DFT results

| compound | symmetry | case | functional | remark | result | experiment |
|---|---|---|---|---|---|---|
| intermetallic Rb4Zn2PbSn | Amm2, no. 38 | neutral tin vacancy, 32-atom cell | DFT (LDA) | doubtful | net spin moment of the cell 0.000 μB | - |
| calcium gold silicide CaAu2Si2 | I4/mmm, no. 139 | neutral gold vacancy, 25-atom cell, from the pure elements | DFT (PBEsol) | - | formation energy 1.11 eV | - |
| intermetallic YScCu | P4/nmm, no. 129 | neutral copper vacancy, 24-atom cell | DFT (r2SCAN) | - | density of states within about 0.4 eV of the Fermi level 1.064 states/eV per atom | - |
| Cd2Cu4Se5Si2Te3 | Cm, no. 8 | - | PET-MAD-S 1.6 (machine-learned potential) | - | volume 24.9 Å³ per atom | - |
| SrCa2Nb3O9 | P-3m1 | - | DFT (r2SCAN) | - | density 5.062 g/cm³; mean distance to the nearest neighbour 2.155 Å; lattice constant a 5.672 Å; lattice constant c 6.953 Å; mean distance from Sr to its 12 nearest neighbours 2.849 Å; mean distance from Ca to its 12 nearest neighbours 2.832 Å | - |
| pyrite-type palladium pernitride | - | calcium substituting for palladium, 1 in 8 | DFT (r2SCAN) | - | lattice constant a 5.098 Å; mean distance from the doped site to its 6 nearest neighbours 2.389 Å; change in volume per atom 4.415 % | - |
| intermetallic SrGa2Al | Pnma, no. 62 | (001) facet, 11.4 Å film | r2SCAN+SOC | doubtful: it includes the strain energy of another functional's geometry | surface energy 0.86 J/m² | - |
| Hf4GeC2Bi | P-6m2 | (11-20) surface, 5.0 Å film | HISS | - | calculated band gap 0.00 eV | - |
| vanadium tin sulfide VSnS4 | P2_1/c, no. 14 | (001) facet, 6.2 Å film | vdW-DF-cx | - | electron affinity 4.73 eV | - |
| manganese germanide Mn2Ge | I4/mmm, no. 139 | (001) facet, 18.4 Å film | DFT (PBEsol) | - | work function 4.33 eV | - |
| lanthanum scandate | P-6m2, no. 187 | neutral oxygen vacancy, 45-atom cell | DFT (PBEsol) | doubtful: the moment doesn't fit the electron count, so bands are partly filled on this k-mesh | calculated widest gap near the Fermi level 1.548 eV; calculated gap between filled and empty levels 0.000 eV | undoped LaScO3 (Pnma): band gap = 6.0 eV (onset of optical conductivity) |
| magnesium zinc tin selenide MgZn2SnSe4 | I-42m, no. 121 | - | SCAN+rVV10 | - | volume 26.5 Å³ per atom | - |
| intermetallic Ta3Mo2 | I4/mmm, no. 139 | vanadium substituting for molybdenum, 1 in 10 | HSE12 | - | density of states within about 0.4 eV of the Fermi level 0.667 states/eV per atom | - |
| AgBaSbSe3 | P2_1/m, no. 11 | (010) facet, 6.3 Å film | hybrid DFT (HSE06) | - | ionization energy 4.79 eV | - |
| calcium magnesium boride Ca3MgB16 | Pm, no. 6 | - | MACE-MPA-0 (machine-learned potential) | - | transverse speed of sound in a polycrystal 6.010 km/s; elastic Debye temperature 934.9 K | - |
| CuTeSeCl | P21/c | sheet, 2 layers | DFT (LDA) | - | electron affinity 4.36 eV | - |
| intermetallic Pd4NiAl5 | P4/mmm, no. 123 | (110) facet, 6.3 Å film | DFT (r2SCAN) | - | calculated band gap 0.00 eV | - |
| changchengite (BiIrS) | - | - | hybrid DFT (HSE06) | - | calculated widest gap near the Fermi level 1.470 eV; calculated gap between filled and empty levels 1.470 eV | - |
| intermetallic TaPt2 | I4/mmm, no. 139 | (001) facet, 4.2 Å film | DFT (PBEsol) | - | surface energy 2.67 J/m² | - |
| intermetallic PtNi2CuAl4 | Pmmm, no. 47 | neutral antisite aluminum on the copper sublattice, 32-atom cell | r2SCAN+rVV10 | - | density of states within about 0.4 eV of the Fermi level 0.278 states/eV per atom | - |
| intermetallic Ti2CrRh | P4/mmm, no. 123 | neutral chromium vacancy, 32-atom cell, from the pure elements | DFT (r2SCAN) | - | formation energy 1.75 eV | - |
| AgGa2Se4 | P-42m | Cd substituting for Ag, 1 in 4 | DFT (r2SCAN) | - | lattice constant a 5.363 Å; lattice constant c 6.249 Å; mean distance from the doped site to its 4 nearest neighbours 2.646 Å; change in volume per atom 0.790 % | - |
| intermetallic BaMg2LaCo | P4/mmm, no. 123 | neutral magnesium vacancy, 30-atom cell | DFT (PBEsol) | - | density of states within about 0.4 eV of the Fermi level 0.816 states/eV per atom | - |
| Pb2SeTe | Pmma, no. 51 | - | DFT (PBEsol) | - | volume 31.4 Å³ per atom | - |